Computed values

[PET-OMat-S (machine-learned potential)] Sn₂Si₄C₅Ge (Cm): ΘD (elastic) = 628.1 K
[GGA-PBEsol] ordered Sn₀.₅Si₀.₅O₂ (Pmn2₁), (100) surface, 7.4 Å film: conduction band minimum below the vacuum level = 5.9 eV
[LAK] Li₁₂Cl₉I₂Br (C2/m) (remark: doubtful: it includes the strain energy of another functional's geometry): enthalpy of formation = -2.0 eV atom⁻¹
[GGA-PBEsol] Li₄Ag₈ZnGa₃ (Pm3̄m): mass density = 7.997 g/cm^3, mean nearest-neighbour distance = 2.694 Å, length of lattice vector a = 6.231 Å, average distance d_avg from Ga to the 8 nearest atoms = 2.701 Å, average distance d_avg from Zn to the 8 nearest atoms = 2.690 Å
[r²SCAN] TiWGe (P-62m), (10-10) surface, 18.2 Å film: electron work function = 4.3 eV
[r²SCAN] ordered Sn₀.₅Ge₀.₅O₂ (I4₁/a): length of lattice vector a = 4.816 Å, lattice parameter c = 10.75 Å, mass density = 6.801 g/cm^3, mean nearest-neighbour distance = 1.831 Å, shortest interatomic distance = 1.780 Å
[GGA-PBEsol] H₄NBr phase IV: atomic volume = 10 A^3/atom [experiment: volume = 10.67 Å³/atom (diffraction)]
[DFT-LDA] ordered LiTa₀.₅Nb₀.₅N₂ (C2/m): bulk modulus = 157 GPa
[GGA-PBE] zinc telluride, slab model of the (101̄0) surface, about 11 Å thick, with Se for the outermost Te: mean nearest-neighbour distance = 2.543 Å, geometric thickness (center to center of the outermost atoms) = 8.639 Å, separation between a replacement atom and the closest atom in the rest of the thin film = 2.372 Å
[DFT-LDA] TiMo3C2N2 (P-3m1), (11-20) surface, 5.7 Å film: mean nearest-neighbour distance = 2.016 Å, film thickness measured between the outermost atomic centers = 4.056 Å, shortest interatomic distance = 1.971 Å
[PET-MAD-S 1.6 (machine-learned potential)] HfTaNb₂C₄ (P4mm), neutral niobium vacancy (site 1 of 2), 32-atom cell, from the pure elements: E_f = 4.9 eV
[GGA-PBE] ordered RuGe₀.₅Si₀.₅, slab model of the (100) surface, about 10 Å thick, with Pd for the outermost Ge: electron work function = 4.6 eV
[MACE-MPA-0 (machine-learned potential)] TiGeSi (C2/c), (010) surface, 16.7 Å film: surface energy per unit area = 1.5 J/m2
[PET-MAD-S 1.6 (machine-learned potential)] D0c Pt₃Al: atomic volume = 15 A^3/atom
[GGA-PBE] HfSiC2 (Cm), Al substituting for Si (site 1 of 4), 1 in 12 (remark: doubtful: it includes the strain energy of another functional's geometry): substitution energy E_sub = 0.5 eV
[HSE06@PBE] ordered Si₀.₅Ge₀.₅O₂ (F4̄3m): calculated bandgap = 6.2 eV